First-principles data

HfCo4Al5 (space group P4/mmm, #123) by MACE-MPA-0 (machine-learned potential) -> volume per atom 12.8 Å³/atom
CsGeBiBr6 (space group P312, #149) by r²SCAN -> volume per atom 42.2 Å³/atom
Zr2MnIr2CuAl2 (space group Fmm2, #42), (100) in-plane biaxial strain of +2.25% by r²SCAN -> volume per atom 15.6 Å³/atom
WMo6 (space group C2/m), -0.8% biaxial strain in the (001) plane by r²SCAN -> volume per atom 15.6 Å³/atom
Sc6S2OSe6 (space group Imm2), -2.4% biaxial strain in the (001) plane by r²SCAN -> volume per atom 30.7 Å³/atom
Ag2AuAl (space group P4/mmm, #123) by MACE-MPA-0 (machine-learned potential) -> volume per atom 17.2 Å³/atom
Nb3Ir (space group Pm-3n), -1.2% biaxial strain in the (111) plane by rMS-RPBEl -> volume per atom 16.7 Å³/atom; vs measured: unstrained Nb3Ir (Pm-3n): volume 16.92 Å³/atom (diffraction)
PbHgS2 (space group P3m1), at 2 GPa by r²SCAN -> volume per atom 29.1 Å³/atom